Computed values

PBEsol run on RbC2N3, (100) film, about 9 Å thick finished: EA = 1.8 eV
PBEsol run on 3C-GaP, (110) surface plane, 11.6 Å film finished: EA = 4.3 eV; vs lab value: electron affinity 3.74 eV ((110) face, photoemission ionisation energy less the band gap)
PBEsol run on halite (NaCl), (001) surface plane, 5.6 Å film finished: EA = 1.7 eV; vs lab value: NaCl (Fm-3m): electron affinity 0.5 eV
HSE06@PBE run on stishovite (SiO2), (110) surface plane, 14.8 Å film finished: EA = 3.3 eV; vs lab value: SiO2 (phase not stated): electron affinity 0.9 eV
HSE06 run on SiC in R-3m, (11-20) surface, 13.9 Å film (remark: doubtful: the step to a band edge, which was taken from another method's bands, may not hold here) finished: EA = 4.9 eV; vs lab value: SiC (4H, P63mc): electron affinity 3.2 eV
PBE+SOC run on rhombohedral GeBi2Te4 in R-3m, no. 166, freestanding sheet, 2 layers finished: EA = 4.7 eV
PBEsol run on fergusonite LaNbO4 in C2/c, (010) surface, 17.1 Å film finished: EA = 3.4 eV
HSE06@PBE run on Mo3SeS5, freestanding sheet (remark: doubtful) finished: EA = 3.9 eV
HSE06@PBE run on orthorhombic GaAlP2 in Pmc21, no. 26, (010) surface plane, 13.4 Å film finished: EA = 3.8 eV
HSE06@PBE run on zinc-blende GaAs, (110) surface plane, 14.2 Å film finished: EA = 3.9 eV; vs lab value: electron affinity 4.07 eV (single crystal, (110) face, photoelectric threshold minus gap)
PBEsol run on alpha-cristobalite-like CO2 in P41212, (100) surface, 8.2 Å film finished: EA = 4.3 eV
PBE+D3(BJ) run on trigonal In2SeS in P-3m1, no. 164, freestanding sheet, 2 layers finished: EA = 4.5 eV
HSEsol run on orthorhombic Pb5S3Se2 in Immm, no. 71, (010) surface plane, 12.2 Å film finished: EA = 3.2 eV
HSE06@PBE run on hexagonal diamond (C), (0001) surface plane, 6.2 Å film, hydrogen-capped finished: EA = 0.7 eV
LAK run on tetragonal RbTlO in P4/nmm, no. 129, (100) surface plane, 12.7 Å film finished: EA = 2.9 eV
PBE+D3(BJ) run on monoclinic WMoS4 in C2/m, no. 12, freestanding sheet, 2 layers finished: EA = 4.1 eV
RPBE run on rutile GeO2, (100) surface plane, 6.6 Å film finished: EA = 5.7 eV
PBE run on tetragonal SnPbSeTe in P4/nmm, no. 129, (100) surface plane, 8.8 Å film finished: EA = 3.8 eV
HSE06@PBE run on orthorhombic HfO2 in Pbca, no. 61, (001) surface plane, 15.1 Å film finished: EA = 3.3 eV; vs lab value: HfO2 (phase not stated): electron affinity 2.7 eV
r2SCAN run on wurtzite CuCl in P63mc, no. 186, (10-10) surface plane, 13.2 Å film (remark: doubtful: the cells may differ in a second way, such as a distortion that only some of them made, so their differences needn't come from the stated change) finished: EA = 4.0 eV
PBE run on orthorhombic In2PAs in Pmn21, no. 31, (100) surface plane, 6.4 Å film finished: EA = 4.4 eV
PBEsol run on LiCuBr2 in Pmn21, (100) surface, 6.0 Å film finished: EA = 2.9 eV
PBE+D3 run on Ga6Te3Se2S, freestanding sheet (remark: doubtful) finished: EA = 4.3 eV
rev-vdW-DF2 run on r-BN in R3m, sheet, 2 layers (remark: doubtful) finished: EA = 1.5 eV; vs lab value: BN (cubic, F-43m): electron affinity -0.3 eV